Q: What does DFT (PBEsol) give for Ge$_{3}$PbC$_{4}$ (space group P$\bar{6}$m2) (remark: doubtful: the gap is so narrow that the bands may be crossed or inverted)?
A: The theoretical smallest valence-to-conduction band gap at the same k-point is 0.267 eV.

Task: estimate the hybrid DFT (HSE06) result for InZnNiTi (space group F$\bar{4}$3m).
Answer: formation enthalpy -0.22 eV per atom

Q: What does SevenNet-0 (machine-learned potential) give for TiTaAl2 (space group Cmmm)?
A: The lowest zone-center optical phonon frequency (negative if imaginary) is 82.32 1/cm.

Q: What does MACE-MPA-0 (machine-learned potential) give for Ga$_{3}$AsSb$_{2}$ (space group P3m1) (under 2 GPa)?
A: The V/N is 26.8 Å³ per atom.

Task: estimate the HSE06+BSE result for CdNa$_{2}$Cl$_{4}$ (space group Cmmm).
Answer: exciton binding energy (lowest direct state) 1.360 eV, E$_{X}$ (lowest bright state) 4.554 eV and refractive index at λ = 589 nm from the Bethe–Salpeter equation 1.789

Q: What does MACE-MPA-0+D3(BJ) (machine-learned potential) give for Sn$_{3}$Hf$_{2}$S$_{10}$ (space group P$\bar{3}$m1) (shear strain of +3.6% between the [11$\bar{2}$0] and [0001] directions) (remark: without LO-TO splitting)?
A: The highest phonon wavenumber at q = 0 (without LO–TO splitting) is 351 1/cm.

Task: estimate the HSE06+D3(BJ) result for Mo2VWS8 (space group P-6m2).
Answer: net magnetization 0.08 Bohr magnetons per atom

Q: What does PET-MAD-S 1.6 (machine-learned potential) give for ordered ScTe$_{0.5}$S$_{0.5}$ (space group P6$_{3}$/mmc) (remark: without LO-TO splitting)?
A: The highest phonon wavenumber at q = 0 (without LO–TO splitting) is 334 1/cm.

Task: estimate the PET-OMat-S (machine-learned potential) result for In4N3As (space group P3m1) (-3.6% uniaxial strain along [0001], other dimensions held).
Answer: lowest zone-center optical phonon frequency (negative if imaginary) 36.02 1/cm

Q: What does DFT (r2SCAN) give for BiAlTi$_{4}$ (space group C2/m)?
A: The V/N is 17.9 Å³ per atom.

Task: estimate the DD-r²SCANH result for AuScS2 (space group R-3m) (on the lattice of AuAlS2).
Answer: theoretical smallest valence-to-conduction band gap at the same k-point 2.575 eV

Task: estimate the DFT (PBEsol) result for GaPdLi$_{2}$ (space group F$\bar{4}$3m).
Answer: V/N 13.6 Å³ per atom

Q: What does AM05 give for CrSi$_{2}$ (space group Fddd)?
A: The arithmetic mean of the Voigt and Reuss shear moduli is 156.9 GPa, the Hill-averaged Young's modulus is 380.0 GPa, the ν$_{H}$ is 0.210, the longitudinal wave velocity of the polycrystalline aggregate is 9.082 km s⁻¹, the transverse sound velocity v$_{t}$ of the polycrystalline aggregate is 5.500 km s⁻¹ and the Debye temperature from elastic wave velocities is 800.9 K.
Experiment gives CrSi2 (P6222) a shear modulus of 153.3 GPa (single crystal), a Young's modulus of 347 GPa, a Poisson's ratio of 0.18 and a Debye temperature of 793 K (single crystal, from elastic constants, from the single-crystal elastic constants of Nakamura).

Q: What does hybrid DFT (HSE06) give for Hg5Se4Te (space group R3m)?
A: The V/N is 30.6 Å³ per atom.

Q: What does hybrid DFT (HSE06) give for ZrCuGaAl (space group Pmmm)?
A: The lowest zone-center optical phonon frequency (negative if imaginary) is 98.08 1/cm.

Q: What does rev-vdW-DF2 give for Cu$_{2}$YLaGe$_{2}$ (space group P$\bar{3}$m1)?
A: The theoretical band gap is 0.00 eV.

Task: estimate the HISS result for SnCu$_{2}$BeTe$_{4}$ (space group I$\bar{4}$) (uniaxially strained by -2.4% along [100]).
Answer: V/N 26.7 Å³ per atom

Task: estimate the r²SCAN+SOC result for W$_{3}$Ta (space group Immm).
Answer: formation enthalpy -0.09 eV per atom

Q: What does TM give for B3 MgTe?
A: The V/N is 33.1 Å³ per atom.
Experiment gives MgTe (P63mc) a volume of 33.00 Å³/atom (diffraction).

Q: What does hybrid DFT (HSE06) give for MoHf$_{3}$CN$_{3}$ (space group Pm$\bar{3}$m)?
A: The lowest zone-center optical phonon frequency (negative if imaginary) is 115.8 1/cm.

Q: What does DFT (r2SCAN) give for Ta$_{6}$C$_{5}$ (space group C2/m) (+2% equibiaxial strain in (001))?
A: The lattice parameter a is 5.554 Å, the lattice parameter b is 9.632 Å, the cell length c is 5.388 Å, the ρ is 14.08 g/cm3, the average nearest-neighbor distance ⟨d$_{NN}$⟩ is 2.161 Å and the shortest C–neighbor distance in the first coordination shell is 2.127 Å.

Q: What does DFT (r2SCAN) give for AgYAs (space group P6$_{3}$/mmc) (in the unit cell of YPdAs)?
A: The bulk resistivity at room temperature is 64.2 uOhm cm.

Q: What does r²SCANh give for AlCuSe$_{2}$ (space group P4$_{2}$/m)?
A: The theoretical band gap is 3.52 eV.
As measured, AlCuSe2 (I-42d) has a band gap of 2.67 eV (295 K).

Task: estimate the PET-OMat-S (machine-learned potential) result for Ga$_{4}$Au$_{2}$YCa (space group Amm2) (remark: without LO-TO splitting).
Answer: highest phonon wavenumber at q = 0 (without LO–TO splitting) 202 1/cm

Q: What does DFT (PBEsol) give for MgYCu2Ga2 (space group P-3m1) (on the lattice of MgYIr2Ga2)?
A: The average DOS within approximately ±0.2 eV of the Fermi level is 0.471 states/eV per atom, the orientationally averaged unscreened plasma frequency is 5.717 eV, the unscreened plasma energy in the basal plane is 5.353 eV, the Drude ħω_p (c-axis component) is 6.383 eV, the ρ × λ (directional average) is 10.94 10⁻¹⁶ Ω m² and the (ρλ)_ab is 12.36 10⁻¹⁶ Ω m².

Task: estimate the r²SCAN+D3(BJ)-ATM result for BiAlCdTe (space group Cm).
Answer: theoretical band gap 0.44 eV

Task: estimate the hybrid DFT (HSE06) result for MnCd$_{2}$I$_{5}$Cl (space group Cm) (uniaxially strained by -3% along [100]).
Answer: largest atomic spin magnetic moment 4.571 Bohr magnetons

Task: estimate the hybrid DFT (HSE06) result for VW (space group Fd-3m).
Answer: formation enthalpy -0.08 eV per atom

Q: What does vdW-DF3-opt2 give for TlHF$_{2}$ (space group R$\bar{3}$m) (uniaxially strained by +1% along [0001])?
A: The V/N is 19.5 Å³ per atom.

Task: estimate the DFT (r2SCAN) result for Ti$_{5}$Mg (space group P$\bar{6}$m2).
Answer: lattice parameter a 2.955 Å, cell length c 14.29 Å, ρ 4.051 g/cm3 and average nearest-neighbor distance ⟨d$_{NN}$⟩ 2.841 Å

Task: estimate the DFT (PBEsol) result for MgCd3Se4 (space group P-43m).
Answer: maximum zone-centre phonon frequency ω$_{max}$ of the modelled cell 274.6 1/cm

Q: What does DFT (PBEsol) give for AgHfVO5 (space group C2/c)?
A: The theoretical band gap is 2.01 eV.